Computed values

Pb2HfTiO6 (space group P4/mmm, no. 123) by PBE (remark: without LO-TO splitting) -> highest optical phonon frequency at Γ 725 cm-1
cubic boron phosphide by r2SCAN -> arithmetic mean of the Voigt and Reuss shear moduli 173.4 GPa, isotropic Young's modulus in the Voigt–Reuss–Hill (VRH) scheme 388.1 GPa, elastic stiffness constant C11 361.2 GPa, elastic stiffness constant C12 73.99 GPa, elastic stiffness constant C44 196.8 GPa; vs measured: shear modulus 136 GPa, Young's modulus 362 GPa (polycrystal, nanoindentation), C11 315 GPa (cubic, single crystal, 298 K), C12 100 GPa (zincblende, 298 K, Brillouin scattering), C44 160 GPa (293 K)
Ti2TaVS8 (space group Cmm2, no. 35), (100) plane strained biaxially by +1% by PBEsol -> computed bandgap 0.00 eV
Ti3CN2 (space group P21/m), -3% biaxial strain in the (001) plane by PBE -> near-Fermi-level density of states (DOS, window half-width ≈ 0.4 eV) 0.344 states/eV per atom, E_strained − E_unstrained 33.95 meV per atom, mean biaxial stress (tension positive) -19.14 GPa
ScAl3C3 (space group P63/mmc), +2.25% biaxial strain in the (0001) plane by r2SCAN -> volume per atom 12.0 Å3/atom; vs measured: unstrained ScAl3C3 (P63/mmc): volume 11.68 Å³/atom (diffraction)
corundum-type gallia, -2.4% uniaxial deformation along [11-20] by PBEsol -> volume per atom 9.6 Å3/atom; vs measured: unstrained Ga2O3 (C2/m): volume 10.44 Å³/atom (273 K, diffraction)
InLiH2F2 (space group R3m, no. 160), external pressure of 8 GPa by AM05 -> volume per atom 9.9 Å3/atom
CuFePt2F12 (space group P-1) by r2SCAN -> computed bandgap 0.00 eV
orthorhombic lanthanum indate (space group Pnma, no. 62), -0.75% uniaxial deformation along [010] by PBE -> volume per atom 14.4 Å3/atom; vs measured: unstrained LaInO3 (Pnma): volume 13.97 Å³/atom (295 K, diffraction)
NbSbI (space group P-6m2, no. 187) by r2SCAN -> near-Fermi-level density of states (DOS, window half-width ≈ 0.2 eV) 0.605 states/eV per atom
MoTe2 (molybdenum ditelluride), atomically thin sheet by r2SCAN -> in-plane ⟨Y2D⟩ 82.15 N/m
Bi2RuFeO6 (space group C2/m, no. 12), external pressure of 3 GPa by HSE03 -> computed bandgap 0.00 eV
PbHfO3 (space group Amm2) by MACE-MPA-0 (machine-learned potential) -> ΔHf -2.73 eV/atom
ordered AlTe0.5Se0.5 (space group R3m, no. 160) by LDA -> reciprocal of the direction-averaged inverse hole effective mass 0.306 mₑ
HfZr2TiN4 (space group Pmm2), -3% biaxial strain in the (001) plane by PBEsol -> volume per atom 10.7 Å3/atom
V3Mo (space group Fm-3m, no. 225) by r2SCAN -> volume per atom 13.8 Å3/atom